CdGa2PbO6 (R-3), at 3 GPa / HSE06 / calculated lowest direct band-gap energy E_dir 2.614 eV
MgZnO₂ (P3m1) / PBE+D3(BJ) (remark: doubtful: it includes the strain energy of another functional's geometry) / E − E(Amm2) 25.21 meV per atom
SeS₂ (C2), ordered C2 structure with 33% unlike-atom pairs / PBE+D3(BJ) / energy relative to the C2 ordering with 67% unlike pairs -11.02 meV per atom
ZnTe (P6₃mc) / Stillinger-Weber (force field) / average volume per atom 28.4 Å^3/atom [measured: ZnTe (F-43m): volume = 28.22 Å³/atom (diffraction)]